DFT results

At the PBEsol level, a neutral Na-on-Pt antisite (6-fold site) in NaPt₂Se₃ in P6₃mc, #186 (supercell size: 24 atoms) (remark: doubtful: the moment doesn't fit the electron count, so bands are partly filled on this k-mesh) shows a total spin moment ms of the cell of 0.778 μB and a highest spin moment of any atom of 0.148 μB.
According to PET-OMAD-S (machine-learned potential), Au₂CuSn₃ in R-3c, #167 has a mean atomic volume of 21 Å³ per atom.
According to PBEsol, AuGe₂ in Fm-3m, #225 has a lattice constant a of 6.209 Å, a mass per unit volume of 9.498 g/cm3, an average nearest-neighbor distance of 2.688 Å and a minimum interatomic distance of 2.688 Å.
According to revPBE, a neutral Hf vacancy in HfZrC2 in R-3m (28-atom cell, from the pure elements) (remark: doubtful: it includes the strain energy of another functional's geometry) has a formation energy of 9.0 eV.
According to r²SCAN, the (010) surface of TiMoP₂ in Imm2, #44 (4.9 Å thick layer) has a γ_surf of 2.6 J m⁻².
At the PBE level, the (001) surface of rock-salt TiN in Fm-3m (16.8 Å film) shows a DOS near EF (about ±0.2 eV) of 0.413 states/eV per atom.
According to LDA, cubic germanium(II) selenide has a highest Γ-point phonon frequency of the simulation cell of 116.1 1/cm.
According to PBE+D3(BJ), Zr₂HfSnTe₈ in P2/m, #10 has a mean atomic volume of 30 Å³ per atom.
According to PBEsol, the (111) surface of fcc palladium (13.4 Å thick layer) has a DOS near EF (about ±0.2 eV) of 2.208 states/eV per atom.
According to PBEsol, a neutral Ga vacancy in GaAl5N6 in P3m1 (48-atom cell) has a mean radial displacement of the defect's first coordination shell (positive outward) of 0.183 Å and a displacement d_max of the most displaced host atom of 0.192 Å.
According to MS2, elemental silicon (Si) in R-3m, #166 (with +1% equibiaxial strain applied parallel to (111)) (remark: doubtful: the k-points may have missed a band edge, or a crossing of bands) has a calculated widest gap in the density of states around EF of 1.079 eV and a calculated E_LUMO − E_HOMO of 1.079 eV. Experiment gives unstrained Si (diamond cubic, Fd-3m) a band gap of 1.12 eV (300 K, absorptance spectroscopy with Tauc analysis).
According to PBEsol, a neutral interstitial Li atom in Ga₂NP in R3m, #160 (28-atom simulation cell, with respect to the elemental phases) has a formation energy of 0.2 eV.
According to TPSS, zircon-type ScPO4 in I41/amd (remark: doubtful) has an electron band mass of 2.57 m0.
At the PBE+D3(BJ) level, a (010) slab of Ga₂AlNP₂ (approximately 7 Å thick, indexed in the unit cell of the ordered structure) shows an electron affinity (EA) of 3.8 eV.
According to HSEsol, ordered Hf₀.₅Ti₀.₅O₂ in P2₁2₁2, #18 has a calculated E_gap of 4.3 eV. In the lab, Hf0.5Ti0.5O2 (orthorhombic, Pbcn) shows an optical gap of 3.42 eV (film, annealed, indirect allowed transition, XPS Hf:Ti 0.38:0.62, optical absorption).
At the PBE level, the (11-20) surface of TaSiC₂ in P3m1, #156 (9.6 Å thick layer) shows a work function of 3.8 eV.
At the rev-vdW-DF2 level, CdNiTiTe₄ in R3m, #160 shows a mean atomic volume of 25 Å³ per atom.
According to PBE, rutile chromium(IV) oxide in P4₂/mnm, #136 has a formation enthalpy of -1.9 eV/atom. In the lab, it shows a formation enthalpy of -598 kJ/mol (298 K).
According to PBE, a neutral As monovacancy (site 1 of 3) in ordered GaSb₀.₅As₀.₅ in P3m1, #156 (36-atom simulation cell, with respect to the elemental phases) (remark: doubtful) has a formation energy of 2.8 eV.
At the SCAN level, the (100) surface of GeSc2Te4 in I-4m2 (8.9 Å film) (remark: doubtful: it includes the strain energy of another functional's geometry) shows a γ_surf of 0.3 J m⁻².
At the PBE level, Ge₃SnSi₂N₈ in R-3m, #166 shows a mass per unit volume of 5.887 g/cm3, an average nearest-neighbor distance of 1.885 Å, a lattice constant a of 5.847 Å, a length of lattice vector c of 14.43 Å, an average distance from Si to its 4 nearest neighbors of 1.823 Å and an average distance from Sn to its 4 nearest neighbors of 2.118 Å.
At the PBEsol level, Na₂Li₄InSb in R-3m, #166 shows a lattice constant a of 4.808 Å, a length of lattice vector c of 24.21 Å, a mass per unit volume of 3.190 g/cm3, an average nearest-neighbor distance of 2.935 Å and a minimum interatomic distance of 2.924 Å.
At the PET-OMat-S (machine-learned potential) level, CuAg₅GaSn in Amm2, #38 shows a polycrystalline shear modulus in the Voigt-Reuss-Hill approximation of 14.10 GPa, a modulus of elasticity (Hill average) of 39.83 GPa, a highest Γ-point phonon frequency of the simulation cell of 158.6 1/cm, an alloy formation enthalpy from the P-6m2 parent compounds Cu₆GaSn and Ag₆GaSn of 36.60 meV/atom, a νH of 0.412 and an aggregate compressional wave velocity VP of 3.196 km/s.
At the RPBE level, a neutral Cu interstitial in Si3Ge in P-4m2 (32-atom cell, Si-rich) shows a formation energy of 1.6 eV.
At the PBEsol level, a neutral H interstitial in Pt2Si3 in P63/mmc (30-atom cell) shows a DOS near EF (about ±0.4 eV) of 0.260 states/eV per atom.
At the PBE+D3(BJ) level, a neutral Se monovacancy in Sn₂S₂SeTe in P3m1, #156 (24-atom simulation cell, with respect to the elemental phases) shows a formation energy of 1.5 eV.
At the r²SCAN level, a neutral Cr vacancy in spinel FeCr2S4 in Fd-3m (28-atom cell) shows a DOS near EF (about ±0.4 eV) of 0.259 states/eV per atom, a spin polarisation near the Fermi level of 89.29 %, a total spin moment ms of the cell of 2 μB and a highest spin moment of any atom of 3.468 μB.
At the r²SCAN level, Cd₂HgS₂Se in Cm, #8 shows a mean atomic volume of 27 Å³ per atom.
At the PBE level, SnGe₂SeTe₂ in P3m1, #156 shows a calculated widest gap in the density of states around EF of 0.521 eV and a calculated E_LUMO − E_HOMO of 0.521 eV.
At the LAK level, Zr3ScB2C4 in Amm2 (remark: doubtful: it includes the strain energy of another functional's geometry) shows an alloy formation enthalpy from the I4/mmm parent compounds Sc₂BC₂ and Zr₂BC₂ of -21.12 meV/atom.
At the PBE level, a neutral Pt monovacancy in L10 PtPd in P4/mmm, #123 (Pt-rich chemical potentials, 32 atoms per supercell, biaxial ε∥ = -0.75% in (001)) shows a formation energy of 1.3 eV.
According to SevenNet-l3i5 (machine-learned potential), the (0001) surface of Ta₂MoCo₉ in R-3m, #166 (6.1 Å thick layer) has a γ_surf of 2.3 J m⁻².